{"compound": "GaOF", "space_group": "P41212, tetragonal", "method": "r²SCAN", "formation energy from the elements [eV/atom]": -2.44}
{"compound": "ZrInSn", "space_group": "Cmcm", "system": "(021) surface", "method": "r²SCAN", "WF [eV]": 4.02}
{"compound": "LaFeSi", "space_group": "P4/nmm, tetragonal", "method": "PBEsol", "bulk elastic modulus [GPa]": 68}
{"compound": "RbBa4Sb3O", "space_group": "I4/mcm", "method": "r²SCAN", "shear modulus μ [GPa]": 17, "Young's modulus E [GPa]": 42}
{"compound": "delafossite CuGaO2", "method": "r²SCAN", "relative energy of the chalcopyrite phase [meV/atom]": 177}
{"compound": "CaFeO3 (010)", "space_group": "Pnma, orthorhombic", "method": "r²SCAN", "VBM depth below vacuum [eV]": 5.87}
{"compound": "LiCuIn2Se4", "space_group": "I-4, tetragonal", "method": "r²SCAN", "crystallographic density Dx [g/cc]": 5.05, "energy above the convex hull of competing phases [meV/atom]": 4, "cohesive energy [eV/atom]": 3.35}
{"compound": "Ba3P4", "space_group": "Fdd2, orthorhombic", "method": "diffusion Monte Carlo on cohesion (with LDA's fixed nodes, against r²SCAN)", "diffusion Monte Carlo correction to the cohesive energy [eV/atom]": -0.16}
{"compound": "MnTe", "space_group": "F-43m", "expt.": "MnTe (P63/mmc): formation enthalpy -111.3 kJ/mol, or -0.5768 eV/atom (powder, 298 K, calorimetry)", "method": "r²SCAN+rVV10", "formation energy from the elements [eV/atom]": -0.54}
{"compound": "Mn6ZnGaN2", "space_group": "Fm-3m, cubic", "method": "r²SCAN", "shear modulus μ [GPa]": 73, "Young's modulus E [GPa]": 183}
{"compound": "ZnBeTe2", "space_group": "I-42d, tetragonal", "method": "G0W0@r²SCAN", "computed direct–fundamental quasiparticle gap difference (G₀W₀, electron–hole interaction neglected) [eV]": 0.05}
{"compound": "Fe3Al2Si3", "space_group": "P-1, triclinic", "expt.": "band gap 0.18 eV (polycrystal, Arrhenius plot of resistivity)", "method": "r²SCAN", "computed band gap [eV]": 0.41}